DFT results

RuIr2NbO8 [Cmm2] by revPBE → density of states N(E) averaged over approximately E_F ± 0.4 eV 0.433 states/eV per atom, spin polarisation of the electronic states near the Fermi level -2.50 %, largest local magnetic moment (spin contribution) 0.348 Bohr magnetons
NiAs-type molybdenum mononitride, +2.25% strain along [0001], no Poisson relaxation by DFT (LDA) (remark: doubtful) → strain energy per atom 12.72 meV atom⁻¹
Ge3Si3N8 [Pm] by DFT (LDA) → V/N 11.3 Å³ per atom
ZnH₂O₂, two-dimensional crystal by LDA+U → ionization energy 4.46 eV
BiSbSe₃, two-dimensional crystal, ε_biax = +2% in plane by MACE-MPA-0 (machine-learned potential) (remark: without LO-TO splitting) → highest Γ-point phonon frequency 210 cm^-1
Ca₂CdGe [Fmmm] by DFT-PBE → V/N 25.6 Å³ per atom
MgZnAs2O7 [C2], C2 order with 33% unlike pairs by PBE+D4 → harmonic mean of the directional hole effective masses 3.454 m0
GaAl₄As₄P [R3m] by DFT-PBEsol → harmonic mean of the directional hole effective masses 0.229 m0
zinc blende aluminium phosphide [F4̄3m] by PET-OMat-S (machine-learned potential) → ΔH_f -0.63 eV/atom [measured: formation enthalpy = -166.5 kJ/mol, or -0.8628 eV/atom (single crystal, 298 K)]
MnZnTe₂ [P4̄m2] by DFT-HSE06 → calculated band-gap energy 2.47 eV [measured: MnZnTe2 (alloy, F-43m): optical gap = 2.0 eV (UV-vis-NIR absorption edge)]
TaNbN₂ [Pmmn], at p = 10 GPa by DFT-PBE → V/N 10.5 Å³ per atom
Co₂AgAl [Fm3̄m] by DFT-PBEsol → ΔH_f 0.07 eV/atom